Simulation summary

At the PBE level, Ge1 N2 Zn1(11-20) surface (space group P3m1) (film 8.0 angstroms in thickness) shows an electron affinity (EA) of 5.14 eV. According to PBE+rVV10L, pyrite-type CdS2(001) surface (space group Pa-3) (film 12.6 angstroms in thickness) (remark: doubtful: the k-points may have missed a band edge, or a crossing of bands) has an electron affinity (EA) of 3.72 eV. At the HSE06@PBE level, Ga1 In1 N2(11-20) surface (space group P3m1) (film 6.7 angstroms in thickness) shows an electron affinity (EA) of 4.37 eV. At the PBE level, rock-salt BaS(110) surface (space group Fm-3m) (film 11.2 angstroms in thickness) shows an electron affinity (EA) of 1.86 eV. Experimentally, BaS (cubic, Fm-3m) has an electron affinity of 0.84 eV (800 K). According to r²SCAN, the (001) surface of NaH (space group Fm-3m) (21.5 Å film) has an electron affinity (EA) of 0.59 eV. At the PBEsol+D3(BJ) level, Cd3 Mg1 Te5 Zn1(11-20) surface (space group R3m) (film 9.0 angstroms in thickness) shows an electron affinity (EA) of 3.49 eV. According to PBE+D3(BJ), an ultrathin sheet of S1 Se1 W1 (space group C2/m) (3-layer slab) has an electron affinity (EA) of 3.86 eV. At the HSE06 level, C2 Si1 Ti1(11-20) surface (space group P3m1) (film 9.7 angstroms in thickness) shows an electron affinity (EA) of 2.91 eV. According to PBE, C1 Ge1 Si2(100) surface (space group Pmn2_1) (film 3.4 angstroms in thickness) has an electron affinity (EA) of 4.06 eV. According to LDA, the (11-20) surface of CdZnS2 (space group R3m) (7.9 Å film) has an electron affinity (EA) of 4.39 eV. At the r²SCAN level, a thin (110)-oriented layer of Cd1 Se1 (about 8 Å thick, with sulfur in place of the outermost selenium) shows an electron affinity (EA) of 4.69 eV. At the r²SCAN level, Al1 Ga1 In1 P3(11-20) surface (space group P3m1) (film 8.0 angstroms in thickness) shows an electron affinity (EA) of 4.02 eV. At the BLYP level, Au2 O3(010) surface (space group Fdd2) (film 12.8 angstroms in thickness) shows an electron affinity (EA) of 6.08 eV. At the optB88-vdW level, rhombohedral In2O3(0001) surface (film 9.8 angstroms in thickness) shows an electron affinity (EA) of 5.40 eV. In experiments on In2O3 (Ia-3), the electron affinity is 4.5 eV. At the HSE06@PBE level, Al1 As1 In1 P1(11-20) surface (space group R3m) (film 6.1 angstroms in thickness) shows an electron affinity (EA) of 4.61 eV. According to LDA, Pb4 Se5 Sn1(110) surface (space group I4/mmm) (film 12.1 angstroms in thickness) has an electron affinity (EA) of 3.86 eV. At the HSE06@PBE level, Cd1 F4 Mg1(100) surface (space group Cmmm) (film 13.9 angstroms in thickness) shows an electron affinity (EA) of 4.71 eV. According to r²SCAN, Cl1 In1(100) surface (space group Cmcm) (film 4.3 angstroms in thickness) has an electron affinity (EA) of 2.87 eV. At the HSE06@PBE level, the (110) surface of CsCl-type CsBr (space group Pm-3m) (9.0 Å film) shows an electron affinity (EA) of 1.07 eV. According to r²SCAN, the (11-20) surface of CdHgSeTe (space group P3m1) (6.8 Å film) has an electron affinity (EA) of 4.01 eV. At the LDA level, the (110) surface of sinoite (Si2N2O) (film 18.8 angstroms in thickness) shows an electron affinity (EA) of 3.26 eV. At the PBEsol level, Ge2 S1 Te1(010) surface (space group Cm) (film 8.0 angstroms in thickness) shows an electron affinity (EA) of 4.11 eV. According to r²SCAN, the (010) surface of NbVO5 (space group Cm) (7.4 Å film) has an electron affinity (EA) of 5.03 eV. At the HSE06 level, an ultrathin sheet of P2 Se3 (space group P2_1/c) (1-layer) shows an electron affinity (EA) of 3.32 eV. According to LAK, wurtzite GaSb(10-10) surface (space group P6_3mc) (film 7.5 angstroms in thickness) has an electron affinity (EA) of 3.87 eV. When GaSb (F-43m) is measured, the electron affinity is 4.06 eV (approximate value). At the LDA level, an ultrathin sheet of As2 S8 Ti1 Zn1 (space group C2) (1-layer) shows an electron affinity (EA) of 5.72 eV. According to PBE, O4 Si1 Sn1(100) surface (space group I-4) (film 5.3 angstroms in thickness) has an electron affinity (EA) of 5.23 eV. At the HSE06@PBE level, an ultrathin sheet of α-SnSe (space group Pnma) (3-layer slab) shows an electron affinity (EA) of 3.48 eV. In experiments on SnSe (orthorhombic (GeS-type, Pnma)), the electron affinity is 4.03 eV ((100) face, photoemission plus optical absorption). According to rev-vdW-DF2, an ultrathin sheet of S6 Sn2 Ti1 has an electron affinity (EA) of 5.97 eV. According to HSE06, an ultrathin sheet of Bi1 Ge1 Sb1 Te4 (space group Pm) (1-layer) (remark: doubtful) has an electron affinity (EA) of 4.16 eV. According to rSCAN, zinc-blende SiGe(110) surface (9.8 Å layer with hydrogen surface passivation) has an electron affinity (EA) of 3.39 eV. At the PBE+D3(BJ) level, a sheet of SnO (space group Pmn21) (1 layer) shows an electron affinity (EA) of 2.82 eV. Measurements on SnO (P4/nmm) find an electron affinity of 3.8 eV (printed film about 4 nm thick, UPS).